Computed values

| compound | space group | case | theory | remark | result | lab value |
|---|---|---|---|---|---|---|
| Mo1 Rh2 W1 | Pmm2 | - | TM | - | near-Fermi-level density of states (DOS, window half-width ≈ 0.2 eV) 0.759 states/eV per atom | - |
| La2AgAl7 | P-4m2 | - | HSE06 | - | calculated band-gap energy 0.00 eV | - |
| Br6 Li1 Ru1 | R-3 | - | PBEsol | not the ground state | near-Fermi-level density of states (DOS, window half-width ≈ 0.2 eV) 0.871 states/eV per atom; spin polarisation near the Fermi level -8.62 %; largest single-site spin moment (m_max) 0.470 Bohr magnetons | - |
| Au1 Sn2 | Pnnm | under biaxial strain of +1.5% in the (010) plane | r2SCAN | - | average volume per atom 25.7 Å³ per atom | unstrained Au1 Sn2 (Pbca): volume 23.72 Å³/atom (diffraction) |